First-principles data

* tetragonal In2PAs in P-4m2: TPSS (remark: doubtful: the gap is so narrow that the bands may be crossed or inverted) calculated smallest valence-to-conduction band gap at the same k-point 0.088 eV
* ScPO4 in I-4, +0.8% biaxial strain in the (001) plane: GGA-PBEsol calculated smallest valence-to-conduction band gap at the same k-point 5.224 eV
* monoclinic ZrGe3O8 in C2/m, at 6 GPa: GGA-PBE calculated smallest valence-to-conduction band gap at the same k-point 1.534 eV
* tetragonal GeSiO4 in P-421m: GGA-PBE calculated smallest valence-to-conduction band gap at the same k-point 2.631 eV
* orthorhombic ZnSnO2 in Imma, on the lattice of CdSnO2: PBE+D3(BJ) calculated smallest valence-to-conduction band gap at the same k-point 1.130 eV
* monoclinic MgZn7O8 in Pm, -1.6% uniaxial strain along [010]: r2SCAN+D3(BJ) calculated smallest valence-to-conduction band gap at the same k-point 1.386 eV
* tetragonal Ca5OSe4 in I4/mmm, at 2 GPa: optB88-vdW calculated smallest valence-to-conduction band gap at the same k-point 1.903 eV
* orthorhombic K2Au2GeSe4 in Fddd, on the lattice of K2Ag2GeSe4: GGA-PBEsol calculated smallest valence-to-conduction band gap at the same k-point 0.869 eV
* beta-Y2Si2O7, +1% uniaxial strain along [001], other dimensions held: HSE calculated smallest valence-to-conduction band gap at the same k-point 6.525 eV
* beta-quartz GeO2, at 3 GPa: HSE06@PBE calculated smallest valence-to-conduction band gap at the same k-point 5.326 eV; vs experiment: GeO2 (rutile, P42/mnm) at ambient pressure: band gap = 4.68 eV (10 K, optical absorption)
* orthorhombic Na2GeO3 in Cmc21, +2.25% biaxial strain in the (001) plane: GW (G0W0 from PBEsol) calculated smallest valence-to-conduction band gap at the same k-point 5.739 eV
* trigonal WMo3S3Se5 in P3m1: HSE06@PBE calculated smallest valence-to-conduction band gap at the same k-point 1.746 eV
* TaNbO5 in Pm: GGA-PBE calculated smallest valence-to-conduction band gap at the same k-point 2.436 eV
* zinc-blende AlN, -0.8% biaxial strain in the (001) plane: r²SCAN calculated smallest valence-to-conduction band gap at the same k-point 4.890 eV; vs experiment: AlN (F-43m): smallest direct gap = 5.93 eV (film, spectroscopic ellipsometry)
* orthorhombic Cs2Tl2Br3Cl3 in Fmm2: PBEsol+D3(BJ) calculated smallest valence-to-conduction band gap at the same k-point 1.279 eV
* MoTe2, sheet, +3% uniaxial strain in its plane, at right angles to a shortest lattice vector: HSE06@PBE calculated smallest valence-to-conduction band gap at the same k-point 1.567 eV
* zinc-blende InP in F-43m, +2.4% shear strain between [110] and [001]: GW (G0W0 from PBE) calculated smallest valence-to-conduction band gap at the same k-point 0.941 eV; vs experiment: InP (F-43m): band gap = 1.3 eV (p-type)
* orthorhombic CdZn3Se4 in Pmm2, +2.4% biaxial strain in the (100) plane: HSE06@PBE calculated smallest valence-to-conduction band gap at the same k-point 1.494 eV; vs experiment: CdZn3Se4 (alloy, F-43m): band gap = 2.46 eV (film, 15 K, photoluminescence)
* BaSrTi2O6 in P4mm: GGA-PBEsol calculated smallest valence-to-conduction band gap at the same k-point 2.249 eV; vs experiment: BaSrTi2O6 (alloy, Pm-3m): smallest direct gap = 3.96 eV (film, optical transmittance)
* GaAlN2 in P3m1: LDA calculated smallest valence-to-conduction band gap at the same k-point 2.709 eV
* WMo3S7Te in P3m1, -2% biaxial strain in the (0001) plane: PBE+D3(BJ) calculated smallest valence-to-conduction band gap at the same k-point 0.999 eV
* cubic AlInGa6Sb8 in F-43m: GGA-PBE (remark: doubtful: the gap is so narrow that the bands may be crossed or inverted) calculated smallest valence-to-conduction band gap at the same k-point 0.089 eV
* orthorhombic Ge2N2O in Cmc21, +1.6% biaxial strain in the (001) plane: HSE06@PBE calculated smallest valence-to-conduction band gap at the same k-point 4.148 eV
* BiInSTe2, isolated sheet: GLLB-SC calculated smallest valence-to-conduction band gap at the same k-point 1.561 eV
* CaMgAsI in Pmm2: GW (G0W0 from PBE) calculated smallest valence-to-conduction band gap at the same k-point 2.339 eV
* Ba3SrZr2O8 in Amm2, +1.5% uniaxial strain along [001]: mBJ calculated smallest valence-to-conduction band gap at the same k-point 4.111 eV
* rock-salt SrTe in Fm-3m: HSE calculated smallest valence-to-conduction band gap at the same k-point 3.062 eV; vs experiment: smallest direct gap = 3.6 eV (optical spectroscopy)
* cubic Hf3N4 in Fd-3m: HSE06@PBE calculated smallest valence-to-conduction band gap at the same k-point 2.177 eV; vs experiment: Hf3N4 (I-43d): band gap = 1.8 eV (at an unstated temperature, by x-ray absorption and emission)
* BiSb3Se3Te3 in R3m, -1.5% biaxial strain in the (001) plane: HSEsol calculated smallest valence-to-conduction band gap at the same k-point 0.274 eV
* trigonal ScCu2GaO4 in P-3m1, +1.5% biaxial strain in the (0001) plane: HSE calculated smallest valence-to-conduction band gap at the same k-point 3.230 eV
* Cu3TaTe3Se in R3m, +2.4% biaxial strain in the (10-10) plane, other dimensions held: r2SCAN0 calculated smallest valence-to-conduction band gap at the same k-point 3.257 eV
* trigonal MgZnAsCl in P3m1: HSE calculated smallest valence-to-conduction band gap at the same k-point 0.392 eV